First-principles data

Task: estimate the PET-OMAD-S+D3(BJ) (machine-learned potential) result for hexagonal WMoS2Te2 (P-6m2) (uniaxial [0001] strain of -1%).
Answer: volume 19.2 Å3/atom

Task: estimate the DFT-PBE result for trigonal Sn4CuAu3 (P-3m1) (+2% (0001) biaxial strain, out-of-plane dimension fixed).
Answer: mean nearest-neighbour distance 2.788 Å, minimum first-shell coordination distance d_min of Sn 2.846 Å and distance from tin to the furthest atom in its first coordination sphere 2.951 Å

Task: estimate the DFT-r2SCAN result for Pb2AsTaO6 (Amm2) (remark: doubtful: it includes the strain energy of another functional's geometry).
Answer: E_form -1.90 eV/atom

Q: What does r²SCAN+D4 give for GaB7N8 (Imm2) (at 0.5 GPa)?
A: The calculated minimum direct band gap is 2.173 eV.

Task: estimate the DFT-HSE06 result for orthorhombic V3CrO8 (Cmmm).
Answer: calculated E_gap 0.00 eV

Task: estimate the DFT-PBE result for orthorhombic SrPbGeO4 (P2_12_12_1) (ε_biax = +0.75% in the (010) plane).
Answer: volume 16.5 Å3/atom

Q: What does SevenNet-0 (machine-learned potential) give for TaWCN (Cm) (+4.5% uniaxial strain along [010], other dimensions held)?
A: The elastic strain energy is 30.82 meV atom⁻¹ and the longitudinal stress in uniaxial tension (+) or compression (−) is 19.09 GPa.

Q: What does DFT-PBE give for orthorhombic Mg2Zn2S3Se (Amm2) (ε_biax = -2% in the (100) plane)?
A: The lattice parameter a is 4.043 Å, the cell parameter along the b axis is 7.830 Å, the unit-cell parameter c is 11.09 Å, the density is 3.355 g cm⁻³, the mean nearest-neighbour distance is 2.392 Å and the minimum first-shell coordination distance d_min of S is 2.354 Å.

Task: estimate the PET-OMat-S (machine-learned potential) result for CrTiHfN3 (P3m1).
Answer: volume 10.0 Å3/atom

Experimentally, CaO (Fm-3m) has a smallest direct gap of 6.88 eV (NaCl type, single crystal, 2 K, direct gap at X point).
Q: What does DFT-PBE give for rock-salt calcium oxide (Fm-3m)?
A: The calculated minimum direct band gap is 4.043 eV.

Q: What does optB88-vdW give for monoclinic silica (C2) (uniaxial [010] strain of -1%)?
A: The elastic strain energy is 0.345 meV atom⁻¹ and the longitudinal stress in uniaxial tension (+) or compression (−) is -0.626 GPa.

Measurements on BiCl3 (Pna21) find a volume of 27.58 Å³/atom (diffraction).
Q: What does DFT-PBE give for cubic bismuth chloride (Pm-3m)?
A: The volume is 40.0 Å3/atom.

Task: estimate the MACE-MPA-0 (machine-learned potential) result for monoclinic C2Si3 (Cm).
Answer: volume 12.1 Å3/atom

Q: What does DFT-PBEsol give for orthorhombic CoNiRuSi6 (Imm2)?
A: The D(E) averaged from about 0.2 eV below to about 0.2 eV above EF is 0.345 states/eV per atom.

Q: What does DFT-PBEsol give for Hf3N2S3 (P-62m)?
A: The density is 8.885 g cm⁻³, the mean nearest-neighbour distance is 2.400 Å, the lattice parameter a is 6.720 Å, the unit-cell parameter c is 3.153 Å and the mean N-site bond distance (CN = 6) is 2.562 Å.

Q: What does DFT-PBEsol give for Ge2Bi2Te5 (Cm) (-2.4% biaxial strain in the (001) plane) (remark: doubtful: the k-points may have missed a band edge, or a crossing of bands)?
A: The calculated minimum direct band gap is 0.328 eV.

Q: What does DFT-PBEsol give for hexagonal Hg3InGa2C3 (P-62m) (remark: doubtful)?
A: The D(E) averaged from about 0.2 eV below to about 0.2 eV above EF is 0.188 states/eV per atom.

Q: What does PET-OMat-S (machine-learned potential) give for SnSi7Ge8 (Pm)?
A: The volume is 22.8 Å3/atom.

As measured, NaMnO2 (β, Pmmn) at ambient pressure has a density of 4.2 g/cm³.
Task: estimate the DFT-PBE result for triclinic sodium manganese dioxide (P-1) (at 4.5 GPa).
Answer: density 4.281 g cm⁻³, mean nearest-neighbour distance 2.020 Å and mean Na-site bond distance (CN = 2) 2.329 Å

Task: estimate the RPBE result for Pd3Co3GeSi2 (P-6) (remark: doubtful: it includes the strain energy of another functional's geometry).
Answer: E_form -0.34 eV/atom

Task: estimate the DFT-PBEsol result for CsCl-type lithium auride (strained +3.6% in shear between [001] and [110]).
Answer: mean nearest-neighbour distance 2.602 Å, minimum first-shell coordination distance d_min of Au 2.602 Å and distance from gold to the furthest atom in its first coordination sphere 2.692 Å

Q: What does revPBE+D3(BJ) give for orthorhombic Pb4C3Ge (Amm2) (uniaxial [001] strain of -1%)?
A: The D(E) averaged from about 0.2 eV below to about 0.2 eV above EF is 0.164 states/eV per atom.

In experiments on CdS (P63mc), the volume is 25.12 Å³/atom (diffraction).
Q: What does DFT-PBE give for wurtzite cadmium sulfide?
A: The volume is 26.1 Å3/atom.

Q: What does SevenNet-0 (machine-learned potential) give for monoclinic Fe3Pt6Ni2Ag (C2/m) (ε_biax = -1.2% in the (010) plane)?
A: The volume is 14.1 Å3/atom.